AM05 gives Pb$_{2}$SSe in P$\bar{4}$m2, No. 115 an enthalpy of formation of -0.36 eV/atom. MACE-MPA-0 (machine-learned potential) predicts that tetragonal strontium titanium trioxide in I4/mcm, No. 140 has an enthalpy of formation of -3.30 eV/atom. Experimentally, SrTiO3 (Pm-3m) has a formation enthalpy of -1671 kJ/mol (298 K, Kubaschewski's thermochemical tables). DFT-r2SCAN gives HgTiPt$_{2}$ in Fm$\bar{3}$m, No. 225 an enthalpy of formation of -0.49 eV/atom. DFT (LDA) predicts that Cr$_{2}$PGe in P$\bar{6}$m2, No. 187 (remark: doubtful: it includes the strain energy of another functional's geometry) has an enthalpy of formation of -0.29 eV/atom. DFT (LDA) gives Cd6SSe2Te3 in C2 (remark: doubtful: it includes the strain energy of another functional's geometry) an enthalpy of formation of -0.30 eV/atom. DFT-r2SCAN predicts that BaSrTiSnO6 in Pmm2 has an enthalpy of formation of -2.94 eV/atom. PET-OMat-S (machine-learned potential) gives HgCdSTe in R3m, No. 160 an enthalpy of formation of -0.30 eV/atom. WC predicts that SrBaZr$_{2}$O$_{6}$ in Pmm2, No. 25 (remark: doubtful: it includes the strain energy of another functional's geometry) has an enthalpy of formation of -3.36 eV/atom.